Simulation summary

crystal & symmetry & case & experimental value & functional & remark & result \\
\hline
Ga2 Ge1 In1 & Pmmm & - & - & GGA-PBEsol & - & cell volume per atom 20 Å³/atom \\
Ba1 Hf1 Te3 & R$\bar{3}$c & - & - & MACE-MPA-0 (machine-learned potential) & - & cell volume per atom 35 Å³/atom \\
NaAgF6 & R-3m & at 1.5 GPa & - & AM05 & without LO-TO splitting & highest optical phonon frequency at Γ 596 cm^-1 \\
Ga2InN2Sb & Cm & - & - & HSE12s & doubtful: it relaxed to a cell whose proportions differ from the given one's by over 8% & theoretical energy gap 0.0 eV \\
Er1 Ir4 Sr1 & F$\bar{4}$3m & - & - & GGA-PBEsol & - & ρ 15.78 g cm⁻³; mean nearest-neighbour distance 2.820 Å; cell length a 7.553 Å; mean distance between the erbium site and the 16 closest atoms 3.166 Å \\
Bi1 S2 Ti1 & P$\bar{6}$m2 & - & - & rSCAN & - & mean density of states in a window of roughly ±0.2 eV centred on E$_F$ 0.295 states/eV per atom; average electron speed at the Fermi level 7.120 10⁵ m/s; spin polarization around the Fermi energy 2.31 %; maximum local spin moment 0.689 Bohr magnetons \\
Cu2ZnSiSSe3 & Cm & +0.8% biaxial strain in the (001) plane & - & PBE0 & without LO-TO splitting & highest optical phonon frequency at Γ 471 cm^-1 \\
In3GaSe4 & R3m & +0.8% uniaxial strain along [11-20] & - & MACE-MPA-0+D3(BJ) (machine-learned potential) & - & total energy per atom referenced to zero strain 0.335 meV/atom; stress along the uniaxial loading direction (positive for tension) 0.459 GPa \\
Al1 B2 & P6/mmm & - & - & DFT-LDA & - & mean density of states in a window of roughly ±0.4 eV centred on E$_F$ 0.126 states/eV per atom \\
Al1 V5 & Cmmm & at 15 GPa & - & HISS & without LO-TO splitting & highest optical phonon frequency at Γ 440 cm^-1 \\
Ag2 Au1 Se4 Ti1 Tl1 & P$\bar{4}$2m & - & - & HSE06 hybrid DFT & without LO-TO splitting & highest optical phonon frequency at Γ 311 cm^-1 \\
MgZnTe2 & Pmc21 & +2.4% biaxial strain in the (100) plane, other dimensions held & - & r2SCAN meta-GGA & without LO-TO splitting & highest optical phonon frequency at Γ 243 cm^-1 \\
Ni4Zn3Al & I4/mmm & at 5 GPa & - & r2SCAN meta-GGA & - & lowest ω$_{opt}$(Γ) (< 0 if imaginary) 172.4 cm^-1 \\
Co6 Fe2 La3 Ru1 & C2/m & - & - & r2SCAN meta-GGA & - & formation energy 0.0 eV atom⁻¹ \\
YGe3 & Cmcm & -2% uniaxial strain along [010] & - & r2SCAN+D3(BJ)-ATM & - & cell volume per atom 20 Å³/atom \\
Ge2 Ni6 Si1 & P$\bar{6}$2m & +2% isotropic strain within the (0001) plane & - & r2SCAN meta-GGA & - & mean density of states in a window of roughly ±0.2 eV centred on E$_F$ 0.361 states/eV per atom \\
Ba2 O5 Sb2 & P2$_1$/c & - & - & r2SCAN meta-GGA & without LO-TO splitting & highest optical phonon frequency at Γ 657 cm^-1 \\
ReB2-type RuB$_2$ & - & - & - & HSE06 hybrid DFT & - & mean density of states in a window of roughly ±0.2 eV centred on E$_F$ 0.199 states/eV per atom \\
Be1 Cd1 S1 Se1 & P3m1 & - & - & DD-RSH-CAM & - & theoretical direct band gap 3.239 eV \\
Rh3 Ti1 Zr2 & P4/mmm & - & - & r2SCAN+SOC & - & cell volume per atom 17 Å³/atom \\
InGaAl3N5 & R3m & - & - & optB88-vdW & - & theoretical direct band gap 1.281 eV \\
Co8 N1 & Fm$\bar{3}$m & - & - & MACE-MPA-0 (machine-learned potential) & - & formation energy 0.1 eV atom⁻¹ \\
As3 Ga1 In2 & Cmc2$_1$ & - & - & PET-MAD-S 1.6 (machine-learned potential) & - & formation energy -0.4 eV atom⁻¹ \\
Ga2 O4 Sr1 & P2$_1$ & - & Ga2 O4 Sr1 (P21/c): volume 14.42 Å³/atom (diffraction) & vdW-DF2 & - & cell volume per atom 16 Å³/atom \\
Mg3ZnSeTe3 & Cm & +1.5% biaxial strain in the (100) plane & - & PET-OMAD-S (machine-learned potential) & - & lowest ω$_{opt}$(Γ) (< 0 if imaginary) 35.81 cm^-1 \\
C2 Ge1 In1 Ti4 & P$\bar{6}$m2 & - & - & PET-MAD-S 1.6 (machine-learned potential) & - & G$_{VRH}$ 94.13 GPa; Hill-averaged Young's modulus 227.2 GPa; single-crystal elastic constant C11 251.8 GPa; single-crystal elastic constant C12 70.70 GPa; single-crystal elastic constant C13 76.10 GPa; single-crystal elastic constant C33 215.4 GPa \\
Nb1 O3 Tl1 & R3m & - & - & r2SCAN meta-GGA & - & static ε$_r$ 29 \\
GePb3 & I-42d & - & - & r2SCAN meta-GGA & without LO-TO splitting & highest optical phonon frequency at Γ 175 cm^-1 \\
spinel Mg$_2$GeO$_4$ & - & uniaxial strain ε = +2.4% along [001] & - & GGA-PBEsol & - & total energy per atom referenced to zero strain 3.543 meV/atom; stress along the uniaxial loading direction (positive for tension) 4.996 GPa \\
In1 N6 Sc1 W2 & Pm & -2% isotropic strain within the (100) plane & - & HSE06 hybrid DFT & - & theoretical energy gap 2.5 eV \\
Se3 Te1 V2 & P$\bar{6}$m2 & - & - & GGA-PBEsol & doubtful: it includes the strain energy of another functional's geometry & formation energy -0.6 eV atom⁻¹ \\
Au2 Mg1 Y1 Zn2 & P$\bar{3}$m1 & - & - & AM05 & - & formation energy -0.6 eV atom⁻¹ \\